formula & symmetry & case & method & remark & result & experimental value \\
\hline
MoSe2 & - & 2D slab, uniaxially strained in-plane by +2.4%, normal to a shortest lattice vector, remaining dimensions unchanged & DFT (PBE) & - & conduction-band effective mass 0.50 m₀ & - \\
Ca3WO6 & R-3, no. 148 & ε_biax = -2% in the (0001) plane & CHGNet 0.3.0 (machine-learned potential) & - & average volume per atom 14.2 Å3/atom & unstrained Ca3WO6 (P21/c): volume = 12.91 Å³/atom (diffraction) \\
NbSe2 & - & 2D slab & GFN1-xTB (tight binding) & - & density of states N(E) averaged over approximately E_F ± 0.2 eV 1.244 states/eV per atom & - \\
NbTi3O8 & Cmmm, no. 65 & - & r2SCAN meta-GGA & doubtful & density of states N(E) averaged over approximately E_F ± 0.4 eV 0.355 states/eV per atom & - \\
Fe2CoNi & P4mm, no. 99 & +1.5% [100] uniaxial strain & DFT (PBEsol) & - & average volume per atom 10.8 Å3/atom & - \\
RuCo3Si8 & R-3m & +2.4% biaxial strain in the (0001) plane & DFT (PBEsol) & - & density of states N(E) averaged over approximately E_F ± 0.4 eV 0.412 states/eV per atom; strain energy 12.96 meV per atom; half-trace of the in-plane stress tensor (compression negative) 5.971 GPa & - \\
SrPbNb2O6 & P4/mmm, no. 123 & +2% [001] uniaxial strain & PET-MAD-S 1.6 (machine-learned potential) & - & strain energy 4.683 meV per atom; longitudinal stress in uniaxial tension (+) or compression (−) 5.472 GPa & - \\
rhombohedral Bi2Se3 & - & - & PET-OMAD-S+D3(BJ) (machine-learned potential) & - & average volume per atom 26.6 Å3/atom & volume = 28.38 Å³/atom (diffraction) \\